## dinickel boride (Ni2B) (space group I4/mcm)
DFT (PBE) results
lattice constant a: 4.974 Å
lattice constant c: 4.267 Å
density: 8.067 g/cm³
mean distance to the nearest neighbour: 2.133 Å
shortest distance between two atoms: 2.133 Å
lab value: a = 4.989, c = 4.246 Å (CuAl2 type, X-ray powder diffraction), density 7.9 g/cm³ (CuAl2 type)

## alpha′-InAg3 (space group Pm-3m), Ag-site Cu (Cu_Ag), 1 in 24
DFT (r2SCAN) results
lattice constant a: 4.172 Å
mean distance from the doped site to its 12 nearest neighbours: 2.906 Å
change in volume per atom: -0.967 %

## ZnSnBr6, Al substituting for Sn in a sheet, 1 in 4
DFT (PBE) results
lattice constant a: 6.680 Å
height between the outermost atoms: 3.103 Å
mean distance from the doped site to its 6 nearest neighbours: 2.520 Å
change in area per atom: -1.704 %

## AlFe (space group Pm-3m)
DFT (PBEsol) results
lattice constant a: 2.855 Å
density: 5.907 g/cm³
mean distance to the nearest neighbour: 2.473 Å
shortest distance between two atoms: 2.473 Å
lab value: a = 2.91 Å (diffraction), density 5.56 g/cm³

## CuTe (space group Fm-3m)
DFT (PBEsol) results
lattice constant a: 5.392 Å
density: 8.100 g/cm³
mean distance to the nearest neighbour: 2.696 Å
shortest distance between two atoms: 2.696 Å
lab value: CuTe (orthorhombic, Pmmn): density 7.09 g/cm³ (298 K)

## BiSb3Se2Te4, 2D slab
DFT (PBE) results
lattice constant a: 4.247 Å
lattice constant b: 7.368 Å
height between the outermost atoms: 7.162 Å

## L12 Zn3Nb, Zn-site Cd (Cd_Zn), 1 in 24
DFT (PBEsol) results
lattice constant a: 3.897 Å
mean distance from the doped site to its 12 nearest neighbours: 2.801 Å
change in volume per atom: 1.389 %

## aluminium nitride (AlN), film, in (11-20) orientation,, about 8 Å thick
DFT (PBE) results
lattice constant a: 5.024 Å
lattice constant b: 5.425 Å
mean distance to the nearest neighbour: 1.848 Å
height between the outermost atoms: 6.231 Å